{"formula": "orthorhombic MnNiSi", "case": "(210) surface plane", "xc": "DFT-r2SCAN", "surface formation energy [J/m2]": 1.8}
{"formula": "V2Te2O9", "sg": "Fdd2, No. 43", "case": "(100) surface plane", "xc": "r2SCAN+rVV10", "remark": "perhaps lowered by a distortion", "surface formation energy [J/m2]": 0.7}
{"formula": "GdTaGe", "sg": "P4/nmm, No. 129", "xc": "DFT-r2SCAN", "max. atomic moment [Bohr magnetons]": 7.27, "magnetization [T]": 1.40, "absolute DOS spin polarization at EF [%]": 38, "lowest energy among non-FM spin configurations, referenced to FM [meV per magnetic atom]": 14}
{"formula": "TaVCo", "sg": "Amm2, No. 38", "xc": "DFT-r2SCAN", "magnetic moment per atom [μB per atom]": 0.0}
{"formula": "Zn2Ti3O8", "sg": "P63mc, No. 186", "xc": "DFT-r2SCAN", "atomic volume [A^3/atom]": 11}
{"formula": "YNi3P2", "sg": "C2/m, No. 12", "case": "(11-3) surface plane", "xc": "DFT-r2SCAN", "energy of oxygen adsorption with the regularized-restored SCAN (r²SCAN) functional [eV]": -0.57, "energy of nitrogen adsorption with the regularized-restored SCAN (r²SCAN) functional [eV]": -0.06, "E_ads(N) − E_ads(O) (r2SCAN) [eV]": 0.506}
{"formula": "Ca3Pt2", "sg": "R-3", "xc": "DFT-r2SCAN", "atomic volume [A^3/atom]": 25}
{"formula": "CeZn2Al2", "sg": "I4/mmm, No. 139", "case": "(110) surface plane", "xc": "DFT-r2SCAN", "work function φ [eV]": 3.6}
{"formula": "TaNb4C4", "sg": "I4/m, No. 87", "case": "(001) surface plane", "xc": "DFT-r2SCAN", "work function φ [eV]": 3.7}
{"formula": "Zn7Ni8VO16", "sg": "R-3m, No. 166", "xc": "r2SCAN+U", "atomic volume [A^3/atom]": 9}
{"formula": "YPdGa2", "sg": "Cmcm, No. 63", "xc": "DFT-r2SCAN", "magnetic moment per atom [μB per atom]": 0.0}
{"formula": "Ag16Sn7OsSe16S8", "sg": "Pm, No. 6", "xc": "r2SCAN+rVV10", "magnetic moment per atom [μB per atom]": 0.0}
{"formula": "ZrTi5N4", "sg": "C2/m, No. 12", "case": "hydrogen interstitial", "xc": "DFT-r2SCAN", "Eb of one added H atom [eV]": 0.70, "relaxation volume Ω_rel of an interstitial hydrogen atom [Å^3]": -0.1, "total magnetic moment of the cell with one extra H atom relative to the pristine cell [Bohr magnetons]": 0.00}
{"formula": "Ga(NO2)(NO3)4", "sg": "C2", "xc": "r2SCAN+rVV10", "B0 [GPa]": 20}
{"formula": "CuGaTeSe", "sg": "I212121, No. 24", "xc": "an optimally tuned hybrid with spin-orbit coupling", "calculated electronic band gap [eV]": 1.1, "experiment": "CuGaTeSe (I-42d): band gap 1.5 eV (film, optical transmittance and reflectance)"}
{"formula": "ZrPdZn", "sg": "P63/mmc", "xc": "DFT-r2SCAN", "atomic volume [A^3/atom]": 17}